First-principles data

formula; space group; case; method; remark; result; experiment
TiNbRu4Al2; R-3m; (11-20)-oriented surface, 6.4 Å thick film; GGA-PBEsol; -; work function 4.66 eV; -
PbCdSeTe; R3m; -; PET-MAD-S 1.6 (machine-learned potential); -; volume 28.7 Å³/atom; -
LaYTa2O8; P2; -; MACE-MPA-0 (machine-learned potential); -; "shear modulus (Hill average) 57.47 GPa; Young's modulus (Hill average) 149.9 GPa; highest zone-centre vibration of the computed cell 762.5 cm⁻¹; energy of mixing from YTaO4 and LaTaO4 in the P2/c structure 10.05 meV/atom"; -
In4GaAlN6; P3m1; neutral point defect Va_N (site 4 of 6), supercell size: 36 atoms, reference: pure elements; SevenNet-0 (machine-learned potential); -; formation energy 1.82 eV; -
PdCd3; Pm-3m; point defect Fe_Pd, site fraction 1/8; r²SCAN; doubtful; net spin moment of the cell 2.531 μB; -
NaScSTe; R3m; -; GGA-PBE; -; electron effective mass 0.68 m_e; -
orthorhombic LiMgN; -; -; PBEsol+D3(BJ); -; "computed widest gap near the Fermi level 2.319 eV; computed gap between filled and empty levels 2.319 eV"; LiMgN (alloy, Fm-3m): band gap = 3.3 eV
TiSn2S3Se3; R3; isolated sheet, layer count 1; r²SCAN+rVV10; doubtful: it includes the strain energy of another functional's geometry; formation energy -0.68 eV/atom; -
CrAsBr; R3m; neutral C interstitial, 24-atom cell; GGA-PBEsol; -; largest shift of a host atom 0.498 Å; -
ZnSiN2; R-3m; (11-20) surface, 4.2 Å film; PET-OMat-S (machine-learned potential); -; surface energy 2.16 J/m2; -
TiHfCN; R3m; (11-20)-oriented surface, 6.3 Å thick film; GGA-PBE; -; work function 3.01 eV; -
Si3C; Imm2; -; PET-OMat-S (machine-learned potential); -; "shear modulus (Hill average) 77.55 GPa; Young's modulus (Hill average) 192.7 GPa; energy of mixing from Si and C in the P63/mmc structure 116.3 meV/atom; Poisson's ratio (Hill average) 0.243; Vickers hardness (empirical estimate) 11.71 GPa; longitudinal speed of sound in a polycrystal 9.255 km/s"; -